Computed values

Crystal, Symmetry, System, observed, Method, Remark, Isotropic aggregate VS [km s⁻¹], θD from elastic constants [K]
Al3PAs2, No. 119, -, -, DFT-PBEsol, -, 3.551, 419.6
zirconium disulfide, No. 29, -, -, GFN1-xTB (tight binding), -, 2.838, 345.3
zinc-blende SiGe, F-43m, -, -, SevenNet-l3i5 (machine-learned potential), -, 3.229, 383.2
HfTiN2, Cm, -, -, SevenNet-0 (machine-learned potential), -, 3.354, 507.3
GaP, F-43m, on the lattice of InP, "unstrained GaP (sphalerite, F-43m): Debye temperature 446 K", DFT-PBE, -, 3.214, 346.9
Na2LiGa3S3Se3, No. 159, -, -, SevenNet-l3i5 (machine-learned potential), -, 1.612, 199.6
Al4PAs3, No. 25, -, -, DFT-r2SCAN, -, 3.719, 437.3
Ga4Te2SeS, No. 6, -, -, PBE+D3(BJ), -, 1.852, 205.5
zirconium germanate, No. 65, -, -, DFT-r2SCAN, -, 4.508, 670.5
NaMgF3, Cmcm, started as Cmcm, -, DFT-PBEsol, -, 3.269, 486.0
Ni2MnIn, No. 131, -, -, SevenNet-0 (machine-learned potential), -, 1.761, 246.1
SnBi2Se4, No. 67, -, -, PET-MAD-S 1.6 (machine-learned potential), -, 1.881, 202.5
InBPSb, No. 160, -, -, DFT-PBE, -, 2.927, 342.9
hcp lithium, -, -, "Debye temperature 355 K (hcp, calorimetric, low-temperature limit); Li (Im-3m): transverse speed of sound 2.29 km/s (polycrystal, 295 K, ultrasonic pulse-echo)", DFT-PBEsol, doubtful, 2.872, 353.4
CuCoAl, Pmmm, -, -, DFT-PBE, -, 3.228, 441.5
rock-salt CdTe, Fm-3m, -, "CdTe (F-43m): Debye temperature 162.7 K (single crystal, from elastic constants); CdTe (zincblende, F-43m): transverse speed of sound 1.7 km/s (300 K)", vdW-DF-cx, -, 1.868, 205.8